Computed values

When zinc-blende InP (space group F-43m) is calculated with HSEsol (remark: without LO-TO splitting), the highest Γ-point phonon frequency is 308 cm^-1. Measurements on it find a highest zone-centre phonon of 305 cm⁻¹ (zinc blende, single crystal, 300 K, Raman scattering).
We ran optB88-vdW on wurtzite BeO (space group P63mc) (remark: without LO-TO splitting) and found that its highest Γ-point phonon frequency is 878 cm^-1. Experiment gives it a highest zone-centre phonon of 1097 cm⁻¹ (bromellite, Raman).